monoclinic MoTa2CN2 in Pm was studied in HSE06, where its calculated band gap equals 0.00 eV.
tetragonal Pd2PtHf in I4/mmm was studied in BEEF-vdW, where its calculated band gap equals 0.00 eV.
monoclinic Ti2Se (1 0 0) in C2/m (20.6 Å thick) was studied in r2SCAN+SOC, where its calculated band gap equals 0.00 eV.
rhombohedral Al2GaNi4Y (11-20) in R-3m (10.0 Å thick) was studied in HSE06, where its calculated band gap equals 0.00 eV.
Rb2GeCl3Br in Fmm2 was studied in HSE06, where its calculated band gap equals 2.26 eV.
monoclinic Zr3Sn2Se8 (1 1 0) in C2/m (6.7 Å thick) was studied in HSE06, where its calculated band gap equals 1.41 eV.
Within HSE06, Rb10CuAuO4Te2 in I4/mmm is found to have a calculated band gap of 2.30 eV.
tetragonal CoRh4 in I4/m was studied in HSE06, where its calculated band gap equals 0.00 eV.
Within HSE06, In2Ga4As3Sb3 in P31m is found to have a calculated band gap of 0.31 eV.
Within HSE06+D3, a sheet of In3GaSe3S in Pmc21 (2 layers) is found to have a calculated band gap of 2.00 eV.
Within HSE06, orthorhombic HgAu2GeS4 in Pmn21 is found to have a calculated band gap of 1.68 eV.
Within PBEsol, rhombohedral ZnLi4N2 (11-20) in R-3m (9.0 Å thick) is found to have a calculated band gap of 1.24 eV.
Within r²SCAN, the (101) surface of ZnAl2Se4 in I-42m (4.9 Å film) is found to have a calculated band gap of 1.71 eV. As measured, bulk ZnAl2Se4 (I-4) has a band gap of 3.52 eV (13 K, optical energy gap).
Within HSE06+D3, a 2D sheet of tetragonal Y2O2BrI in P4mm (2L) is found to have a calculated band gap of 4.50 eV.
TiCo2Al in Imm2 was studied in HISS, where its calculated band gap equals 0.00 eV.
Within HSE06+D3, a 2D sheet of rhombohedral PtSSe in R-3m (1-layer) is found to have a calculated band gap of 2.34 eV.
tetragonal RuTa5 (1 1 0) in P4/mmm (11.3 Å thick) was studied in HSE06, where its calculated band gap equals 0.00 eV.
orthorhombic InMg5 (1 0 0) in Amm2 (8.1 Å thick) was studied in r2SCAN+SOC, where its calculated band gap equals 0.00 eV.
monoclinic Ag5Pt7 (1 0 0) in P2/m (5.9 Å thick) was studied in HSE12s, where its calculated band gap equals 0.00 eV.
Within AM05, orthorhombic Al5NiPt4 in Cmmm is found to have a calculated band gap of 0.00 eV.
Within sX-LDA, monoclinic PbSnZn4Ge2As8 in C2 is found to have a calculated band gap of 0.38 eV.
Within HSE06, the (11-20) surface of Hf2WTiC4 in R3m (6.3 Å film) is found to have a calculated band gap of 0.00 eV.
Within optB88-vdW, tetragonal Pt2Ti2Mg (1 0 0) in P4/mbm (7.5 Å thick) is found to have a calculated band gap of 0.00 eV.
orthorhombic Pt2GeSn (1 0 0) in Pmmn (6.0 Å thick) was studied in r2SCAN+SOC, where its calculated band gap equals 0.00 eV.
A sheet of UNI in P4/nmm (2 layers) was studied in HSE06+D3(BJ) (remark: doubtful), where its calculated band gap equals 1.01 eV.
monoclinic Bi4HgZnRb4Cs4 in C2/m was studied in DD-RSH-CAM, where its calculated band gap equals 1.26 eV.
monoclinic NbHf2Sc3N6 (0 1 0) in C2/m (9.4 Å thick) was studied in HSE06, where its calculated band gap equals 0.00 eV.
A (100)-oriented slab of In2Te (thickness of about 9 Å, with substitution of the outermost In by Tl) was studied in PBEsol, where its calculated band gap equals 0.00 eV.
Within HISS, tetragonal MoTaO4 (1 0 0) in I41md (6.9 Å thick) is found to have a calculated band gap of 0.56 eV.
tetragonal CoIr (0 0 1) in I41/amd (3.7 Å thick) was studied in HSE06, where its calculated band gap equals 0.00 eV.
A (0001)-oriented slab of Sn3Ni2 (thickness of about 12 Å, with substitution of the outermost Sn by In) was studied in HSE06, where its calculated band gap equals 0.00 eV.
Within r²SCAN, Ni2Fe2Pd3 in Cm is found to have a calculated band gap of 0.00 eV.